Ni9CuAl2 (P4/mmm, No. 123) / r2SCAN meta-GGA / μ0M 0.34 T / electron spin polarisation at εF -59 %
C8H8Cl2CoN2S2 (C2/c) / r2SCAN+rVV10 / μ0M 0.12 T
CoNi (Pnma, No. 62) / r2SCAN meta-GGA / μ0M 1.43 T / electron spin polarisation at εF -60 % [expt.: CoNi (alloy, Fm-3m): saturation moment per atom = 1.235 μB (magnetic induction)]
Na2Ce2Cl7 (Imm2, No. 44) / r2SCAN+U / μ0M 0.13 T